Computed values

* Nb₂Co₃Ag₂ (R3m): DFT-r2SCAN mean atomic volume 15 Å^3/atom
* Mo₃Rh₂Ni (P6̄m2): PET-OMat-S (machine-learned potential) mean atomic volume 14 Å^3/atom
* NiAs-type AlAs (P6₃/mmc), (0001) biaxial strain, ε = -2%: CHGNet 0.3.0 (machine-learned potential) mean atomic volume 18 Å^3/atom [experiment: unstrained AlAs (F-43m): volume = 22.67 Å³/atom (diffraction)]
* MgCd (Pmma): MACE-MPA-0 (machine-learned potential) mean atomic volume 22 Å^3/atom [experiment: volume = 21.31 Å³/atom (diffraction)]
* ordered Mg₀.₅Zn₀.₅S (P3m1): DFT-HSE06 mean atomic volume 21 Å^3/atom
* AuGaS₂ (I4̄2d): DFT-HSE06 mean atomic volume 21 Å^3/atom
* ordered In₀.₅Al₀.₅O (Cm): DFT-r2SCAN (remark: doubtful: it relaxed to a cell whose proportions differ from the given one's by over 8%) mean atomic volume 17 Å^3/atom
* chalcopyrite AgAlTe₂, P = 3 GPa: DFT (LDA) mean atomic volume 28 Å^3/atom [experiment: AgAlTe2 (I-42d) at ambient pressure: volume = 29.31 Å³/atom (diffraction)]
* In₅BP₆ (C2/m), P = 20 GPa: DFT-PBEsol mean atomic volume 16 Å^3/atom
* TiSn₂ (Fddd): PET-OMat-S (machine-learned potential) mean atomic volume 23 Å^3/atom
* HfTi₂N₃ (C2/m), (010) biaxial strain, ε = -0.5%: DFT (LDA) mean atomic volume 10 Å^3/atom
* Ti₂TaAlIr₄Co₈ (Fmm2): DFT-PBEsol mean atomic volume 12 Å^3/atom
* Cd3ZnS2Te2 (Pmm2): DFT-PBEsol mean atomic volume 28 Å^3/atom
* Ag₃NbS₂Se₂ (Cmm2): DFT-r2SCAN mean atomic volume 29 Å^3/atom
* CuZnGa₂ (Cmcm): DFT-PBEsol mean atomic volume 15 Å^3/atom
* KGaC2O6 (R-3): DFT-PBEsol mean atomic volume 12 Å^3/atom
* Hg5STe4 (Imm2), +2% biaxial strain in the (010) plane: Stillinger-Weber (force field) mean atomic volume 32 Å^3/atom
* MnPb₄S₂Te₃ (I4mm): DFT-PBEsol mean atomic volume 29 Å^3/atom
* CoPt3 (P4/nmm): DFT (LDA) mean atomic volume 14 Å^3/atom [experiment: CoPt3 (Pm-3m): volume = 14.06 Å³/atom (diffraction)]
* ScO₂ (P4₂/mnm): DFT-r2SCAN mean atomic volume 13 Å^3/atom
* In₅AlP₄As₂ (P3m1), (112̄0) biaxial strain, ε = +3%: GFN1-xTB (tight binding) mean atomic volume 27 Å^3/atom
* Nb₃Mo₃SiGe (R3): DFT-PBEsol mean atomic volume 15 Å^3/atom
* SnSi6CGe6 (R3m): DFT-r2SCAN mean atomic volume 21 Å^3/atom
* Cs5AuO2Te (P4/mmm), +0.75% uniaxial strain along [001]: DFT-r2SCAN mean atomic volume 39 Å^3/atom
* Sn4GeSi3 (P3m1), at 3 GPa: DFT-r2SCAN mean atomic volume 26 Å^3/atom
* SrV₁₀O₁₅ (Cmce), uniaxial strain ε = +2% along [010]: MACE-MPA-0 (machine-learned potential) mean atomic volume 11 Å^3/atom [experiment: unstrained SrV10O15 (Cmce): volume = 10.29 Å³/atom (diffraction)]
* Hf₅C₃P₂ (R3̄m): DFT-HSE06 mean atomic volume 15 Å^3/atom
* BaSrSbBr (R3m): SevenNet-0 (machine-learned potential) mean atomic volume 40 Å^3/atom
* Bi₂OS₂ (P4/nmm), P = 4 GPa: rev-vdW-DF2 mean atomic volume 21 Å^3/atom
* W7Ni (Im-3m): DFT-HSE06 mean atomic volume 15 Å^3/atom
* BiInO3 (Pna21): DFT-PBEsol mean atomic volume 14 Å^3/atom [experiment: volume = 13.99 Å³/atom (diffraction)]
* Sr₂ZrPt₃Sb₄ (P4̄m2): DFT-PBEsol mean atomic volume 24 Å^3/atom